| Crystal | Symmetry | Case | Theory | Remark | Result | measured |
|---|---|---|---|---|---|---|
| zinc-blende GeSi | F-43m, No. 216 | biaxially strained by +1.5% in the (001) plane | PBE | - | calculated smallest direct gap 0.989 eV | - |
| C3Si3Sn2Ti2 | R3m, No. 160 | - | rev-vdW-DF2 | - | density of states within about 0.2 eV of the Fermi level 0.495 states/eV per atom; spin polarisation near the Fermi level 9.75 %; largest spin moment on one atom 0.360 μB | - |
| CHf5N4 | R-3m, No. 166 | ε_[0001] = +1%, uniaxial | PBEsol | - | volume 11.6 Å³ per atom | - |
| Fe2O3 | R-3c, No. 167 | biaxially strained by -3% in the (0001) plane | PBEsol | - | net moment 0.40 μB per atom | unstrained Fe2O3 (γ, spinel, Fd-3m): saturation moment per atom = 0.46 μB |
| Cd2SeTe | R3m, No. 160 | - | PBE | - | lattice constant a 4.535 Å; lattice constant c 22.21 Å; density 5.432 g/cm³; mean distance to the nearest neighbour 2.732 Å | - |
| montroydite (HgO) | - | - | PBE+D3(BJ) | doubtful | lattice constant b 5.560 Å; lattice constant c 3.606 Å; mean distance to the nearest neighbour 2.064 Å | a = 6.612, b = 5.52, c = 3.521 Å (on the paper's own axes) |
| Al4PAs2Sb | Cm | - | optB86b-vdW | - | hole mass (harmonic mean over directions) 0.240 m_e | - |
| MnFe7 | Cmmm | - | RPBE | doubtful | net moment 1.45 μB per atom | - |
| HfZrO4 | P-4m2 | - | PET-OMat-S+D3(BJ) (machine-learned potential) | - | volume 11.2 Å³ per atom | - |
| ZnSnO2 | Pm | at 16 GPa | r2SCAN | - | lattice constant a 4.527 Å; lattice constant b 3.110 Å; lattice constant c 10.67 Å; density 7.200 g/cm³; mean distance to the nearest neighbour 2.023 Å; shortest distance from Sn to its first shell of neighbours 2.046 Å | - |
| Br4CuGa | P2/m, No. 10 | - | HSE06 | - | calculated smallest direct gap 1.669 eV | - |
| Tl2SnPbI6 | P4/m | - | PBE | - | volume 46.6 Å³ per atom | - |
| CoF6K2Mn | P4/mmm, No. 123 | - | r2SCAN | not the ground state | net moment 0.78 μB per atom | - |
| NiSe | Fm-3m, No. 225 | pressure: 3 GPa | PBEsol | - | density of states within about 0.2 eV of the Fermi level 0.700 states/eV per atom; mean Fermi velocity 7.213 10⁵ m/s; shear modulus (Hill average) 39.42 GPa; Young's modulus (Hill average) 108.5 GPa; elastic constant C11 291.7 GPa; elastic constant C12 74.42 GPa | - |
| zircon-type GeO4Th | - | -3% strain along [100], no Poisson relaxation | r2SCAN | - | energy relative to the unstrained cell 13.08 meV/atom; uniaxial stress, positive in tension -10.13 GPa | - |
| ScAl3N4 | Pm-3m | +3% uniaxial strain along [110] | PBEsol | - | energy relative to the unstrained cell 11.31 meV/atom; uniaxial stress, positive in tension 12.94 GPa | - |
| low quartz (O2Si) | - | biaxially strained by -0.5% in the (0001) plane | non-SCC DFTB (tight binding) | - | volume 12.2 Å³ per atom | unstrained O2Si (P3221): volume = 12.55 Å³/atom (diffraction) |
| gamma-SnF2 | P41212 | - | PBEsol | without LO-TO splitting | top optical phonon 414 cm⁻¹ | - |
| Cu4GeHgZr4 | Cmmm, No. 65 | biaxially strained by +1% in the (010) plane | PBE | - | calculated band gap 0.00 eV | - |
| Ge2NiPt | Pmn2_1, No. 31 | biaxially strained by -0.5% in the (001) plane | r2SCAN | - | volume 14.9 Å³ per atom | - |
| Ge2HfNbO8 | C222, No. 21 | ε_[010] = -2.4%, uniaxial | PET-OMat-S (machine-learned potential) | - | volume 12.6 Å³ per atom | - |
| Ag2GaInTe4 | I-4, No. 82 | - | LDA | - | energy of formation -0.22 eV per atom | - |
| SnSSe | Cm | -1% uniaxial strain along [010] | PBE+D3(BJ) | - | volume 24.0 Å³ per atom | - |
| CaSi2 | Fm-3m, No. 225 | - | LAK | - | volume 24.6 Å³ per atom | CaSi2 (P-3m1): volume = 22.25 Å³/atom (diffraction) |